With SevenNet-0 (machine-learned potential), we obtain for Mn3AlTe6 in Pm a cell volume per atom of 30.0 A^3/atom.

With rVV10, we obtain for triclinic C20H13Br2Sb in P-1, No. 2 (remark: doubtful: it relaxed to a cell whose proportions differ from the given one's by over 8%) a cell volume per atom of 11.8 A^3/atom.

Calculations on rutile-type O2Zr with r²SCAN yield a cell volume per atom of 12.9 A^3/atom. When O2Zr (P21/c) is measured, the volume is 11.72 Å³/atom (diffraction).

With EAM (force field), we obtain for monoclinic CoCu2 in P21/m, No. 11 (remark: not the ground state) a cell volume per atom of 11.6 A^3/atom.

With non-SCC DFTB (tight binding), we obtain for cubic O2Si in Ia-3d, No. 230 (-1.5% equibiaxial strain in (111)) a cell volume per atom of 16.2 A^3/atom. When unstrained O2Si (P3221) is measured, the volume is 12.56 Å³/atom (diffraction).

Calculations on hexagonal IrSb2Zr6 in P-62m, No. 189 with r²SCAN yield a cell volume per atom of 21.9 A^3/atom.

With DFT-LDA, we obtain for tetragonal FeO in I4/mmm, No. 139 (remark: not the ground state) a cell volume per atom of 9.3 A^3/atom. As measured, FeO (R-3m) has a volume of 10.05 Å³/atom (10 K, diffraction).

Calculations on tetragonal AgLi2RbTe2 in P4mm, No. 99 with ωB97X yield a cell volume per atom of 30.0 A^3/atom.